Formula & Symmetry & Case & Functional & Remark & Result & observed \\
\hline
strontium zirconate & Pnma & +1% biaxial strain in the (100) plane & DFT-HSE06 & - & cell volume per atom 14.0 Å³/atom & unstrained SrZrO3 (Pnma): volume = 13.79 Å³/atom (diffraction) \\
GeSi2O6 & C222 & -1.6% biaxial strain in the (001) plane & PET-OMAD-S (machine-learned potential) & - & total energy per atom referenced to zero strain 2.549 meV/atom; mean in-plane stress (negative in compression) -1.751 GPa & - \\
ordered K0.25Na0.75I & Cmmm & - & DFT-PBEsol & - & bulk modulus B0 16 GPa & - \\
TaCoNiAl5 & Pmm2 & on the lattice of TaNbNiAl5 & DFT-HSE06 & - & bulk modulus B0 94 GPa & - \\
KYCoCl6 & P312 & - & PET-OMat-S (machine-learned potential) & - & ΔHf -1.85 eV/atom & - \\
Sc6YInAl4N12 & Cm & - & DFT-PBEsol & - & directional harmonic mean hole mass ⟨1/mh*⟩⁻¹ 1.913 m_e & - \\
In3AlSb2As2 & P3m1 & - & DFT-r2SCAN & - & single-crystal elastic constant C44 21.60 GPa; isotropic Poisson ratio (VRH) 0.285; empirical-model Hv 3.954 GPa; longitudinal acoustic velocity (polycrystalline average) 4.082 km/s; polycrystalline shear wave velocity 2.237 km/s; θD from the mean sound velocity 238.1 K & - \\
SnGe2SiO8 & Cmmm & -1.6% uniaxial strain along [010] & rigid-ion Morse (force field) & - & total energy per atom referenced to zero strain 3.354 meV/atom; uniaxial stress σ (positive in tension) -7.030 GPa & - \\
Ni5Al6 & Immm & - & DFT-r2SCAN & - & density 5.494 g/cm3; mean nearest-neighbor separation 2.453 Å; cell length a 4.000 Å; length of lattice vector b 5.768 Å; lattice parameter c 11.93 Å; average first-shell bond length around the Ni site 2.605 Å & - \\
C2H8MgN2O4S2 & P2_1/c & at 8 GPa & r²SCAN+rVV10 & doubtful & directional harmonic mean hole mass ⟨1/mh*⟩⁻¹ 3.634 m_e & - \\
Zr2AuAg & Pmma & - & DFT-PBEsol & - & calculated E_gap 0.00 eV & - \\
LaLuBi2 & P4/mmm & - & PET-OMat-S (machine-learned potential) & - & cell volume per atom 33.8 Å³/atom & - \\
Mg2Sn4CN & P-3m1 & - & DFT (LDA) & doubtful: it includes the strain energy of another functional's geometry & ΔHf 0.35 eV/atom & - \\
Ca3YNP2 & Immm & - & MACE-MPA-0 (machine-learned potential) & - & ΔHf -1.21 eV/atom & - \\
TaCo6Si5 & Cmmm & at 6 GPa & HISS & - & density of states within about 0.4 eV of the Fermi energy 0.223 states/eV per atom & - \\
Si3GeSn2 & P3m1 & -2% biaxial strain in the (0001) plane & vdW-DF-cx & - & density of states within about 0.4 eV of the Fermi energy 0.174 states/eV per atom & - \\
C12H14N2O2Te4 & P2_1/c & - & rVV10 & - & ΔHf -0.08 eV/atom & - \\
Ti6In2N & P-3m1 & at 4.5 GPa & DFT-r2SCAN & - & cell volume per atom 15.7 Å³/atom & - \\
La4PdCuZn2 & P-6m2 & - & BEEF-vdW & - & ΔHf -0.32 eV/atom & - \\
Hf2Zr2Se7Te & Cm & -1% uniaxial strain along [001] & r²SCAN+D3(BJ) & - & total energy per atom referenced to zero strain 0.896 meV/atom; uniaxial stress σ (positive in tension) -1.089 GPa & - \\
CsGaCl3 & Pm-3m & started as P1 & DFT-r2SCAN & - & ΔHf -1.57 eV/atom & - \\
Sc2Al2GaN5 & R-3m & - & DFT-r2SCAN & - & cell volume per atom 9.7 Å³/atom & - \\
Rb3K2LiBi2 & R-3m & - & DFT-PBEsol & doubtful: the gap is so narrow that the bands may be inverted & effective mass of electrons 0.07 m_e & - \\
ordered Ga0.2Al0.8N & I4/m & -1.5% uniaxial strain along [100] & mBJ & - & effective mass of electrons 0.43 m_e & - \\